{"compound": "Ag₂Al₂S₃Te", "space_group": "C2, monoclinic", "method": "r2SCAN meta-GGA", "ρ [g/cm3]": 4.401, "mean nearest-neighbour distance [Å]": 2.380, "lattice parameter along the a axis [Å]": 12.03, "lattice parameter b [Å]": 5.789, "c lattice constant [Å]": 6.025, "β (conventional cell) [deg]": 117.4}
{"compound": "Ir₂CoZn", "space_group": "I4̄m2, tetragonal", "system": "(100)-oriented surface, 7.4 Å film", "method": "HSE12s", "calculated electronic band gap [eV]": 0.00}
{"compound": "Sr₃Mg₂Cu₂As₄", "space_group": "P3̄m1, trigonal", "system": "Sc_{Mg} center, 1 in 8", "method": "r2SCAN meta-GGA", "lattice parameter along the a axis [Å]": 4.315, "c lattice constant [Å]": 16.06, "average nearest-neighbor distance at the 4-coordinate dopant site [Å]": 2.628, "volumetric strain based on volume per atom [%]": 0.404}
{"compound": "CoAl5", "space_group": "P-3m1", "system": "(10-10) surface, 9.7 Å film", "method": "HSE06 hybrid DFT", "net magnetic moment μ [μ_B/atom]": 0.25}
{"compound": "Li₄IrO₅", "space_group": "I4/m, tetragonal", "method": "r2SCAN+D3(BJ)-ATM", "remark": "doubtful: it includes the strain energy of another functional's geometry", "heat of formation [eV per atom]": -1.65}
{"compound": "Cs₃RbCd₂Sn₂Te₈", "space_group": "P222, orthorhombic", "method": "LC-ωPBE", "calculated electronic band gap [eV]": 6.11}
{"compound": "Cd₂Hg₂Mg₅ZnSe₁₀", "space_group": "Pm, monoclinic", "method": "HSE06 hybrid DFT", "median energy of optical transitions [eV]": 6.142}
{"compound": "Ta4PtNi", "system": "(101) film, about 8 Å thick, with Cu for the outermost Ni", "method": "GGA-PBEsol", "vacuum work function [eV]": 4.49}
{"compound": "C15 TiCo2", "space_group": "Fd-3m", "method": "HSE06 hybrid DFT", "near-Fermi-level density of states (DOS, window half-width ≈ 0.4 eV) [states/eV per atom]": 0.896}
{"compound": "YInO₃", "space_group": "P6₃cm, hexagonal", "method": "optB88-vdW", "calculated max. energy gap near EF [eV]": 2.192, "calculated E_gap (HOMO-LUMO) [eV]": 2.192, "observed": "band gap = 3.8 eV (powder, diffuse reflectance edge)"}
{"compound": "Sr₂PdAg", "space_group": "P4/mmm, tetragonal", "system": "(110)-oriented surface, 7.9 Å film", "method": "GGA-PBEsol", "remark": "doubtful", "near-Fermi-level density of states (DOS, window half-width ≈ 0.2 eV) [states/eV per atom]": 0.521}
{"compound": "ZrPd₂Cu", "space_group": "Pmmn, orthorhombic", "system": "Ti_{Zr} center, 1 in 8", "method": "HSE06 hybrid DFT", "near-Fermi-level density of states (DOS, window half-width ≈ 0.4 eV) [states/eV per atom]": 0.342}